* HfS₃SeSn [No. 156]: r²SCAN0 calculated band gap 2.14 eV
* Fe7Ni [P-6m2]: DFT-PBEsol calculated band gap 0.00 eV
* AgIO₄ [No. 121], +1% biaxial strain in the (001) plane: PBE+D3(BJ) calculated band gap 0.18 eV [experiment: unstrained AgIO4 (I41/a): optical gap 1.69 eV (powder, direct, UV-vis diffuse reflectance)]
* Co₂CuTi [No. 156]: DFT-PBEsol calculated band gap 0.00 eV
* ordered Hg₀.₅Zn₀.₅Se [No. 156], on the lattice of HgZnS2: PBE0 calculated band gap 1.44 eV
* AlB₃N₄ [No. 44], at 1.5 GPa: PBE+D3(BJ) calculated band gap 2.06 eV
* ordered In₀.₂Ga₀.₄Al₀.₄As [No. 8], -1% uniaxial strain along [010]: DFT-PBEsol calculated band gap 0.51 eV
* ordered TiSe₁.₅Te₀.₅ [No. 156]: PBE+D3(BJ) calculated band gap 0.00 eV
* A15 PbV₃: AM05 calculated band gap 0.00 eV [experiment: band gap 0 eV (A15, a metal, no gap)]
* ordered Cd₀.₅Mg₀.₅Se [No. 8]: DFT-PBEsol calculated band gap 1.27 eV
* SeTeW [No. 187]: DFT-r2SCAN calculated band gap 0.77 eV
* ordered InP₀.₅As₀.₅ [No. 8], +2% uniaxial strain along [100], other dimensions held: DFT-PBE calculated band gap 0.00 eV
* ordered SrZr₀.₂₅Ti₀.₇₅O₃ [No. 47], at 4 GPa: DFT-PBE calculated band gap 2.07 eV
* ZrSnS4, sheet, -0.5% biaxial strain in its plane: HSE06@PBE calculated band gap 1.10 eV
* hcp silver, +1.5% biaxial strain in the (11-20) plane: DFT-r2SCAN calculated band gap 0.00 eV [experiment: unstrained Ag (Fm-3m): band gap 0 eV (a metal, no gap)]
* CdPbSeTe [No. 160], +2.4% biaxial strain in the (10-10) plane, other dimensions held: mBJ calculated band gap 0.73 eV